Calculated properties

Crystal & Space group & System & experimental value & Theory & Remark & Result \\
\hline
NiAuAl & I$\bar{4}$m2 & at the lattice parameters of NiCuAl & - & DFT-PBE & - & average nearest-neighbor distance 2.413 Å; average Au-site bond length (8 nearest neighbors) 2.413 Å \\
KO3Br & R3m & -3% biaxial strain in the (0001) plane & unstrained KO3Br (R3m): volume = 16.95 Å³/atom (diffraction) & CHGNet 0.3.0 (machine-learned potential) & - & atomic volume 18 A^3/atom \\
cubic NaTaO$_3$ & - & - & - & vdW-DF-C09 & doubtful & m$_e$* 0.39 mₑ \\
Ru$_3$NiPt$_2$Al$_6$ & Cmmm & - & - & DFT-PBEsol & - & electronic DOS in a window of about ±0.4 eV centered on the Fermi energy 0.296 states/eV per atom \\
HfZrSn$_2$S$_8$ & C2/m & - & - & GLLB-SC & - & m$_e$* 0.27 mₑ \\
Nb$_2$TaVO$_8$ & Cmm2 & - & - & DFT-PBE & not the ground state & electronic DOS in a window of about ±0.4 eV centered on the Fermi energy 0.463 states/eV per atom; spin polarization ratio near the Fermi energy 29.78 %; maximum atom-resolved spin moment 1.946 μ_B \\
Cd$_2$As$_2$O$_7$ & C2/m & at the lattice parameters of Zn$_2$As$_2$O$_7$ & - & PBE+D3(BJ) & - & hole effective mass (harmonic mean over directions) 1.505 mₑ \\
CuF$_2$ & Pbca & - & CuF2 (P21/c): ordered moment = 0.75 μB (for Cu, at 1.9 K, by neutron diffraction, on a powder) & LDA+U & - & maximum atom-resolved spin moment 0.775 μ_B \\